Simulation summary

[HSE06] TlGeCl3 (P63, #173): computed minimum vertical gap between the valence and conduction bands = 4.08 eV
[r2SCAN] La6Mn4P4O7 (R-3m): ρ = 5.61 g/cm3, energy above the convex hull of competing phases = 58 meV atom⁻¹, atomisation energy per atom = 5.85 eV per atom
[r²SCAN+U] AcBi2NiNpO9 (P21, #4): average volume per atom = 14.9 Å^3/atom
[r2SCAN] Ba2Mo5O6N3 (P-4m2, #115): bulk elastic modulus = 217 GPa
[r2SCAN] RuP4H4 (I222, #23): magnetic moment = 0.00 μ_B/atom
[r²SCAN+U] Ti2O3 (C2/c, #15): magnetic moment = 0.00 μ_B/atom
[r2SCAN] LuIrIn5 (P4/mmm, #123): bulk elastic modulus = 85 GPa
[PBE] Li10Be2O7 (P-1): average volume per atom = 8.4 Å^3/atom
[PBEsol] LaZnSn (P-6m2, #187), compare: structure: Eg (PBEsol) = 0.00 eV
[r2SCAN] Li2Ni3F12 (Cmm2, #35): highest magnetic moment on any atom = 1.60 Bohr magnetons, saturation magnetic polarisation Js = 0.00 T, E(lowest non-FM order) − E(FM) = -6 meV per magnetic atom
[r²SCAN+U] BaFe2Si2O8 (P321, #150): magnetic moment = 0.00 μ_B/atom
[r²SCAN+U+rVV10] K3NaFeCl6 (C2/m, #12): enthalpy of formation = -1.89 eV per atom
[r²SCAN+rVV10] KH4F5 (P422): average volume per atom = 12.5 Å^3/atom
[r2SCAN] YPt2Si (Pnma, #62): enthalpy of formation = -1.24 eV per atom
[r2SCAN] SrNiZnP2 (P4/nmm, #129), NM calculation: bulk elastic modulus = 72 GPa
[r²SCAN fit to orders] Ba3Cr2O8 (C2, #5), transition: Curie: Curie-Weiss temperature from energy mapping = 35 K, spin-wave bandwidth from exchange constants fitted to magnetic orderings = 31 meV, spin-wave stiffness constant from a fit to the energies of magnetic configurations = 65 meV Å² [experimental value: Ba3Cr2O8 (R-3m): Curie-Weiss temperature = -6.6 K (by magnetic susceptibility, on a polycrystal)]
[r2SCAN] TiIrSi (P-62m, #189): magnetic moment = 0.00 μ_B/atom
[PBE] NaGd3N2F4 (P-3m1, #164): enthalpy of formation = -2.65 eV per atom
[HSE06] Ag2SrSiTe4 (I222): computed bandgap energy = 0.12 eV
[PBE] ZnNi2O4 (I41/amd): highest magnetic moment on any atom = 0.79 Bohr magnetons, saturation magnetic polarisation Js = 0.33 T, abs(P(EF)) = 100 %, E(lowest non-FM order) − E(FM) = 7 meV per magnetic atom
[r2SCAN] FePtSb4 (P2/m, #10): highest magnetic moment on any atom = 1.58 Bohr magnetons, saturation magnetic polarisation Js = 0.00 T, abs(P(EF)) = 0.0 %, E(lowest non-FM order) − E(FM) = -16 meV per magnetic atom
[r²SCAN+U+rVV10] CsCoO2 (C2/c, #15): highest magnetic moment on any atom = 2.62 Bohr magnetons, saturation magnetic polarisation Js = 0.00 T, E(lowest non-FM order) − E(FM) = -12 meV per magnetic atom [experimental value: ordered moment = 3.09 μB (for Co, at 2 K, by neutron diffraction, on a powder)]
[r²SCAN+U] Li4FeAuCl8 (Cmmm, #65): enthalpy of formation = -1.48 eV per atom
[HSE06] BaAcScHfO6 (R3): computed bandgap energy = 5.63 eV